Task: estimate the HSE06 result for BaPtZnIn (#160).
Answer: calculated band gap 0.0 eV

Task: estimate the PBEsol+SOC result for the (100) surface of ZrMoO4 (Cmmm) (6.7 Å film) (remark: doubtful: it includes the strain energy of another functional's geometry).
Answer: surface energy 0.9 J/m2

Q: What does HSE06 give for Ti2Pt3Cu3 (10-10) (#155) (8.1 Å thin film)?
A: The calculated band gap is 0.0 eV.

Task: estimate the PET-OMat-S (machine-learned potential) result for Sc4In2Al2ON7 (Cm) (middle pair).
Answer: interaction energy of the pair (negative for attraction) 0.554 eV

Task: estimate the r2SCAN+SOC result for YPtGa4 (P21/m).
Answer: density of states within about 0.4 eV of the Fermi level 0.250 states/eV per atom

Task: estimate the PBEsol result for Cu2HgGeSe2Te2 (110) (#42) (11.9 Å thin film).
Answer: density of states within about 0.2 eV of the Fermi level 0.257 states/eV per atom

Q: What does HISS give for the (100) surface of Sr2Ni3 (Immm) (6.3 Å film)?
A: The calculated band gap is 0.0 eV.

Q: What does r2SCAN+rVV10 give for PbSeO4 (P21/c)?
A: The calculated smallest direct gap is 4.122 eV.
In experiments on it, the band gap is 4.3 eV (powder, diffuse reflectance).

Task: estimate the HSEsol result for a film, in (110) orientation, of Au2Al (t ≈ 8 Å, outermost Al atoms replaced with Mg) (remark: doubtful).
Answer: density of states within about 0.2 eV of the Fermi level 0.259 states/eV per atom

Q: What does r2SCAN give for a neutral missing sulfur atom (v(S)) (site 3 of 3) in Ba2ThCu2S5 (#12) (periodic cell with 30 atoms)?
A: The largest shift of a host atom is 0.616 Å.

Task: estimate the SevenNet-0 (machine-learned potential) result for BiNbO4 (#2).
Answer: energy of formation -2.1 eV/atom

Q: What does HSEsol give for a substitutional hafnium impurity at the tantalum site (Hf(Ta)) (site 1 of 2) in TaIr (#51) (site fraction 1/12)?
A: The density of states within about 0.4 eV of the Fermi level is 0.597 states/eV per atom.

Task: estimate the PET-OMat-S (machine-learned potential) result for Sc4PdNi2Zn (#166).
Answer: volume 17 Å³/atom

Task: estimate the HSE06 result for Ti substituting for Ge in GeS2 (I-42d) (1 in 10).
Answer: substitution energy -2.3 eV

Task: estimate the HSE12 result for a film, in (110) orientation, of YbIr (≈12-Å-thick layer).
Answer: calculated band gap 0.0 eV

Q: What does r2SCAN+D3(BJ)-ATM give for an atomically thin sheet of Hf3PtSe8 (#12) (1 layer thick)?
A: The cleavage energy is 0.3 J/m2.

Q: What does r2SCAN+rVV10 give for ScMnRuSi2 (100) (#119) (7.7 Å thin film)?
A: The work function is 4.4 eV.

Q: What does r2SCAN give for K substituting for Sr (5-fold site) in Sr3Sn2O7 (Cmcm) (1 in 12)?
A: The calculated widest gap near the Fermi level is 3.025 eV and the calculated gap between filled and empty levels is 0.000 eV.

Task: estimate the PBEsol result for a neutral missing copper atom (v(Cu)) in ScTiCu4Al2 (#123) (relative to the pure elements, supercell of 32 atoms).
Answer: defect formation energy 0.9 eV

Q: What does HSE06 give for Ba6Zn2HgIn3 (#71)?
A: The calculated band gap is 0.0 eV.

Q: What does HSE06 give for a neutral native arsenic interstitial (As(i)) in CaCu6As2 (#123) (relative to the pure elements, supercell of 36 atoms) (remark: doubtful: it includes the strain energy of another functional's geometry)?
A: The defect formation energy is 1.2 eV.

Task: estimate the HSEsol result for Hf2CoSn (100) (#11) (10.9 Å thin film) (remark: doubtful: it includes the strain energy of another functional's geometry).
Answer: surface energy 1.5 J/m2

Task: estimate the HSE06 result for TaAu2 (#65).
Answer: calculated band gap 0.0 eV

Q: What does HSE06 give for a neutral native carbon interstitial (C(i)) in Zr4SiC2 (#11) (periodic cell with 28 atoms)?
A: The density of states within about 0.4 eV of the Fermi level is 0.340 states/eV per atom.